First-principles data

When Sn3Se4 [R-3m] is calculated with optB86b-vdW, the exfoliation energy (E_exf) is 26.0 meV/Å^2, the ionisation energy of a free-standing layer is 5.33 eV, the net magnetic moment per unit area of a freestanding monolayer is 0 μB per nm², the calculated band gap increase from bulk to freestanding monolayer is 0.00 eV and the vacuum-level shift from one side of a freestanding layer to the other is 0.00 eV.
We ran r2SCAN on a tetragonal calcium lanthanum sulfide(100) slab [I4̄2d] (different surface termination) (remark: may be polar) and found that its surface formation energy is 1.00 J m⁻².
When a trigonal FeCo₄Ga(011̄2) slab [P3m1] is calculated with r2SCAN, the surface formation energy is 2.13 J m⁻².
When tetragonal Sc₂SiSe [I4₁/amd] is calculated with r²SCAN+rVV10 (remark: the crystal is unstable), the exothermicity of the O₂ uptake reaction is 13.10 eV per molecule.
We ran r2SCAN on orthorhombic TbCrB₄ [Pbam] and found that its E_f is -0.70 eV per atom.
We ran r2SCAN on Ba3Al5 [P63/mmc] and found that its mass density is 3.87 g cm⁻³, its energy above the convex hull of competing phases is 4 meV atom⁻¹, its crystal binding energy relative to isolated atoms is 3.30 eV per atom and its density of states at the Fermi level is 0.42 per eV per atom.
We ran DD-r²SCANH on tetragonal magnesium cyanamide [I4̄2d] and found that its calculated energy gap is 7.21 eV.
When Heusler Co₂MnSb is calculated with r2SCAN, the E_f is -0.17 eV per atom.
We ran HSE06 on triclinic Mn₂Fe₃Cr(PO₄)₆ [P1] and found that its Young's modulus calculated with HSE06 is 140 GPa, its elastic shear modulus μ at the HSE06 level is 53 GPa and its incompressibility is 127.6 GPa.
When orthorhombic rubidium sulfide [Pnma] is calculated with r2SCAN, the B0 is 17 GPa.
We ran derived from r²SCAN and from diffusion Monte Carlo on cohesion (with LDA's fixed nodes) on monoclinic barium diselenite [P2₁/c] and found that its E_coh/V (DMC) is 0.251 eV/Å³.
We ran HSE06 on triclinic YNb₂O₅N [P1] and found that its calculated energy gap is 3.64 eV.
We ran HSE06 on monoclinic Mg₂ZnTe₃ [Cc] and found that its calculated energy gap is 2.93 eV.
When SrIr4B4 [P42/n] is calculated with PBEsol, the mass density is 12.94 g cm⁻³, the energy above the convex hull of competing phases is -25 meV atom⁻¹ and the density of states at the Fermi level is 0.53 per eV per atom.
When monoclinic Ni(NH₃)₂C₂O₄ [C2/m] is calculated with r²SCAN+rVV10, the B0 is 28 GPa.
When hexagonal Zr₂GaN [P6₃/mmc] is calculated with r2SCAN, the E_f is -1.27 eV per atom.
When Gd2Fe2I [P63/mmc] is calculated with r2SCAN, the mass density is 7.42 g cm⁻³, the energy above the convex hull of competing phases is 16 meV atom⁻¹, the crystal binding energy relative to isolated atoms is 4.17 eV per atom and the density of states at the Fermi level is 0.68 per eV per atom.
We ran r2SCAN on a tetragonal CaBeO₂(110) slab [I4̄2d] and found that its surface formation energy is 0.64 J m⁻².
We ran G0W0 from HSE06 with spin-orbit coupling on monoclinic Hf₂Bi [C2/m] and found that its E_inv (G0W0, negative for inverted bands) is -0.88 eV and its energy margin of the class assignment at the G0W0 level is 0.03 eV.
When CrB-type YGe is calculated with r2SCAN, the mass density is 5.89 g cm⁻³, the energy above the convex hull of competing phases is -34 meV atom⁻¹ and the density of states at the Fermi level is 0.44 per eV per atom.
We ran r²SCAN+DMFT at 600 K with a fixed double counting, paramagnetic on ScNi2Ge3 [I4/mmm] and found that its DMFT bandgap Eg in the PM phase is 0.0 eV, its mass enhancement m*/m from DFT+DMFT is 1.20, its Sommerfeld coefficient γ per formula unit from DMFT is 6.8 mJ/(mol K²), its highest DMFT-calculated instantaneous local moment along the quantization axis is 0.99 μ_B and its maximum single-axis long-lived local moment of the paramagnetic phase from DMFT is 0.10 μ_B.
Experimentally, SrZn2N2 (P-3m1) has a band gap of 1.6 eV (powder). When trigonal SrZn₂N₂ [P3̄m1] is calculated with HSE06, the calculated min. direct gap is 1.66 eV.
We ran r2SCAN on orthorhombic CaB₂C₆ [Cmmm] and found that its E_f is -0.22 eV per atom.
When orthorhombic BaCaGe [Pnma] is calculated with G0W0 from r²SCAN, before the exciton, the calculated G0W0 band gap without excitonic effects is 0.76 eV.